crystal & space group & case & functional & remark & result & measured \\
\hline
W$_4$S$_4$Te$_3$Se & Cm & -0.8% uniaxial strain parallel to [010] & r2SCAN+D3(BJ) & - & lattice constant a 27.11 Å; lattice constant b 3.282 Å; lattice constant c 5.734 Å; density 8.827 g/cm³; mean distance to the nearest neighbour 2.518 Å; shortest distance from W to its first shell of neighbours 2.433 Å & - \\
CoPd2Zn & P4mm & +1.5% biaxial strain in the (001) plane & DFT (PBEsol) & - & lattice constant a 2.774 Å; lattice constant c 6.871 Å; density 10.59 g/cm³; mean distance to the nearest neighbour 2.543 Å; shortest distance from Pd to its first shell of neighbours 2.538 Å; longest distance from Pd to its first shell of neighbours 2.787 Å & - \\
Cu$_2$CdHfSe$_4$ & Fmm2 & - & revM06 & - & calculated band gap 3.75 eV & - \\
HfZr$_2$Ni$_4$As$_4$ & Pm & - & hybrid DFT (HSE06) & - & calculated band gap 0.00 eV & - \\
Ba$_3$Ge$_4$ & Immm & at 6 GPa & DFT (PBEsol) & - & volume 26.3 Å³ per atom & Ba3Ge4 (Cmmm) at ambient pressure: volume = 31.12 Å³/atom (diffraction) \\
CsCl-type lanthanum phosphide & - & - & PBEsol+D3 & - & volume 22.7 Å³ per atom & LaP (Fm-3m): volume = 27.34 Å³/atom (diffraction) \\
Rh3MnAs4 & Pm & - & DFT (PBEsol) & - & density of states within about 0.2 eV of the Fermi level 0.326 states/eV per atom; spin polarisation near the Fermi level 1.16 %; shear modulus (Hill average) 75.85 GPa; Young's modulus (Hill average) 199.4 GPa; largest spin moment on one atom 0.933 μB; Poisson's ratio (Hill average) 0.315 & - \\
TaRu$_4$Au & F$\bar{4}$3m & - & hybrid DFT (HSE06) & - & lowest optical phonon at the zone centre (negative if imaginary) -73.02 cm⁻¹ & - \\
Ta3NbO10 & P1 & +1.5% uniaxial strain along [100] & DD-RSH-CAM & - & calculated band gap 5.22 eV & - \\
Sr$_3$Zn$_2$Sn$_2$ & Immm & -1.5% (001) biaxial strain & DFT (r2SCAN) & - & density of states within about 0.2 eV of the Fermi level 0.454 states/eV per atom; energy relative to the unstrained cell 4.085 meV/atom; mean in-plane stress, positive in tension -1.257 GPa & - \\
scandium(III) telluride & Fddd & - & DFT (PBEsol) & - & formation energy -1.23 eV per atom & - \\
LaMnSiN & P4/nmm & -1.2% uniaxial strain along [001] & DFT (r2SCAN) & doubtful & volume 15.9 Å³ per atom & - \\